Simulation summary

PBEsol predicts that a nanosheet of MoReS₄ has a DOS within ~0.2 eV of E_F of 0.493 states/eV per atom.

SevenNet-l3i5+D3(BJ) (machine-learned potential) gives layered perovskite potassium tetrafluoromanganate(II) ((001) in-plane biaxial strain of +1%, no out-of-plane cell relaxation) an E_strain of 1.050 meV/atom and an average of the two in-plane principal stresses (tension taken as positive) of 0.962 GPa.

SevenNet-0 (machine-learned potential) predicts that Mg₂Zn₅O₇ (Cm) has a lowest Γ-point phonon frequency excluding acoustic modes (imaginary reported as negative) of 86.99 1/cm.

PBE gives TaMoCo₆ (P6̄m2) ((0001) in-plane biaxial strain of -2.25%, no out-of-plane cell relaxation) a DOS within ~0.2 eV of E_F of 0.919 states/eV per atom.

GLLB-SC predicts that vacancy-ordered double perovskite Rb2SnBr6 (Fm-3m) (+1% biaxial strain in the (110) plane, other dimensions held) has a calculated lowest direct bandgap of 2.907 eV.

PBE+D3 gives BiBr₃ (bismuth bromide) (P3̄1m) an effective mass of electrons of 0.49 m₀.

PBEsol predicts that a nanosheet of ordered MoSe₀.₅Te₁.₅ (uniaxial strain ε_xx = -0.5%, x ∥ shortest lattice vector) (remark: doubtful) has an electron affinity of 3.97 eV.

PBEsol gives CoPt₂Cu (R3m) a V/N of 13.3 Å³ per atom.

PET-OMAD-S (machine-learned potential) predicts that B2 RuAl (Pm-3m) (-4.5% uniaxial strain along [001]) has a V/N of 13.0 Å³ per atom. When unstrained RuAl (Pm-3m) is measured, the volume is 13.39 Å³/atom (diffraction).

PBEsol gives Ga₂ScBN₄ (P6̄m2) a calculated energy band gap of 0.00 eV.

mBJ predicts that HfPtSe₄ (P2/m) (+1% (100) biaxial strain) has a calculated energy band gap of 0.63 eV.

MACE-MPA-0+D3(BJ) (machine-learned potential) gives LuNbP₂I₂ (Pm) (+3% (100) biaxial strain) a V/N of 29.5 Å³ per atom.

PBE gives rock-salt tin selenide a V/N of 27.6 Å³ per atom. When SnSe (Fm-3m) is measured, the volume is 27.27 Å³/atom (diffraction).

PBE predicts that CdAgPO₄ (Cmcm) has an effective mass of electrons of 0.33 m₀.

LDA gives D0a MoNi₃ a DOS within ~0.2 eV of E_F of 0.778 states/eV per atom.

PBEsol gives LiCaSb (P4/nmm) (+3% biaxial strain in the (001) plane, other dimensions held) an E_strain of 11.96 meV/atom and an average of the two in-plane principal stresses (tension taken as positive) of 2.603 GPa.

r2SCAN gives ScGe2SbTe5 (P3m1) (+0.75% biaxial strain in the (0001) plane) an effective mass of electrons of 0.23 m₀.

optB88-vdW gives MoSSe (P3̄m1) a lowest Γ-point phonon frequency excluding acoustic modes (imaginary reported as negative) of 25.82 1/cm.

r2SCAN+rVV10 gives TaReS₂Se₂ (P3m1) a DOS within ~0.2 eV of E_F of 0.665 states/eV per atom.

r2SCAN gives TiNbS₃Te (P3m1) a DOS within ~0.2 eV of E_F of 0.618 states/eV per atom.

MACE-MPA-0 (machine-learned potential) predicts that ordered In₀.₇₅Ga₀.₂₅Sb (Cm) has a V/N of 34.4 Å³ per atom.

PBEsol gives MnCr2O4 (F-43m) (-1% biaxial strain in the (001) plane) a mass density of 5.109 g/cc, a mean nearest-neighbour distance of 1.980 Å, a shortest O nearest-neighbour distance of 1.976 Å, a longest O bond length in the first coordination shell of 1.996 Å and a lattice strain Δd/d_0 of the (001) planes of 1.208 %. Experimentally, unstrained MnCr2O4 (phase not stated) has a density of 4.97 g/cm³ (293 K, cubic).

LAK gives a nanosheet of ordered Sb₂Se₁.₅Te₁.₅ (both in-plane lattice constants changed by +4.5%) (remark: doubtful) a harmonic mean of the directional hole effective masses of 0.874 m₀.

PET-OMAD-S (machine-learned potential) gives Ti2C (Fd-3m) a K_0 of 138 GPa.

PBEsol predicts that SrIn4 (I4/mmm) has a Drude ħω_p (rms average over x, y and z) of 4.168 eV, an intraband plasma frequency ω_p (E ∥ ab) of 4.736 eV, an ω_p ∥ c of 2.692 eV, a direction-averaged ρλ of 27.73 10⁻¹⁶ Ω m², a resistivity–mean free path product in the basal plane of 22.11 10⁻¹⁶ Ω m² and a product of resistivity and electron mean free path along the c direction of 56.33 10⁻¹⁶ Ω m².

MACE-MPA-0 (machine-learned potential) gives Pt₂AgNiSi₄ (Pm) a G_VRH of 43.91 GPa, a Hill Young's modulus E_H of 119.0 GPa, a Poisson's ratio (Hill) of 0.355, a polycrystalline longitudinal sound velocity of 4.585 km/s, a transverse sound velocity v_t of the polycrystalline aggregate of 2.171 km/s and a Debye temperature (elastic) of 295.5 K.

Stillinger-Weber (force field) gives Zn2SeTe (P3m1) a V/N of 25.6 Å³ per atom.

r2SCAN gives PbSn4S5 (I4/mmm) (+1.5% biaxial strain in the (001) plane, other dimensions held) an E_strain of 5.258 meV/atom and an average of the two in-plane principal stresses (tension taken as positive) of 2.212 GPa.

r2SCAN predicts that HfCo₂ (Fd3̄m) (under 6 GPa) has a DOS within ~0.2 eV of E_F of 1.264 states/eV per atom.

PBEsol predicts that SiC (P63mc) (+1% biaxial strain in the (0001) plane) has an effective mass of electrons of 0.47 m₀. Experimentally, unstrained SiC (alpha, wurtzite, P63mc) has an electron mass of 0.6 m_e (300 K).

PBEsol gives CoNi5Cu2Al8 (Cmmm) a heat of formation of -0.56 eV atom⁻¹.

PBE+D3(BJ) predicts that WS₂ (tungsten disulfide) (P6₃/mmc) (+3.6% (0001) biaxial strain) has a calculated energy band gap of 0.57 eV. In the lab, unstrained WS2 (P63/mmc) shows a band gap of 1.49 eV (scanning tunnelling spectroscopy).